First-principles data

HSE06 predicts that CaSnO3 [Pnma] has a calculated widest gap near the Fermi level of 4.229 eV and a calculated gap between filled and empty levels of 4.229 eV. As measured, CaSnO3 (Pnma) has an optical gap of 4.44 eV (perovskite). r2SCAN predicts that BaAgBiSe3 [P21/m] has a lattice constant a of 8.824 Å, a lattice constant b of 4.323 Å and a lattice constant c of 9.528 Å. PBEsol predicts that the (010) surface plane of Ga2CrSb2 [Ibam, #72] (11.7 Å thin film) has a work function of 4.5 eV. HSE06 predicts that a Mo atom occupying an As lattice site in MgNaAsO4 [I-4, #82] (1 out of 5) has a calculated widest gap near the Fermi level of 3.840 eV, a calculated gap between filled and empty levels of 1.860 eV, a net spin moment of the cell of 1 μB and a largest spin moment on one atom of 0.790 μB. r²SCAN+D3(BJ) predicts that an isolated sheet of MnS6F2 [C2/m, #12] (1 monolayer) (remark: not the ground state) has a largest spin moment on one atom of 4.384 μB. DD-RSH-CAM gives neutral antisite Sn on the Se sublattice (next to 3 Ca, 1 Mn and 2 Sn) in SnMnCa2Se4 [P2/m, #10] (32 atoms per supercell) a largest spin moment on one atom of 4.667 μB. HSE06 predicts that gamma-silicon nitride has a calculated widest gap near the Fermi level of 4.792 eV and a calculated gap between filled and empty levels of 4.792 eV. In experiments on it, the band gap is 4.8 eV (cubic spinel, powder, soft X-ray absorption and emission spectroscopy). PBEsol gives the (100) surface plane of Pt2CoW [I4/mmm, #139] (5.7 Å thin film) a net moment of 0.4 μB/atom. LDA predicts that Pb2K2Ge2O7 [P-3, #147] has a volume of 17 Å³/atom. HSE06 gives the (110) surface of Fe3Co3Pt2Ni2 [P4mm] (3.9 Å film) (remark: doubtful: it includes the strain energy of another functional's geometry) a surface energy of 2.2 J/m2. r2SCAN predicts that the (110) surface of ScZr4Cu [P4/mmm] (4.5 Å film) has a density of states within about 0.2 eV of the Fermi level of 1.355 states/eV per atom. PET-OMat-S+D3(BJ) (machine-learned potential) predicts that As2Se3 [Pnma] has a volume of 24 Å³/atom. Measurements on As2Se3 (P21/c) find a volume of 25.93 Å³/atom (diffraction). HSE06 predicts that the (11-20) surface plane of Cu4NiCo [P3m1, #156] (5.0 Å thin film) (remark: doubtful: it includes the strain energy of another functional's geometry) has a surface energy of 1.6 J/m2. r²SCAN+rVV10 gives a sheet of ZrSnSe4 [Imm2] (1 layer) a cleavage energy of 0.3 J/m2. PBEsol predicts that I substituting for Te (5-fold site) in Ba2SnTe3 [P-1] (1 in 18) (remark: doubtful) has a calculated widest gap near the Fermi level of 1.399 eV and a calculated gap between filled and empty levels of 0.000 eV. LDA predicts that the (010) surface plane of Pb5S2SeTe2 [Imm2, #44] (9.3 Å thin film) has an ionization energy of 4.8 eV.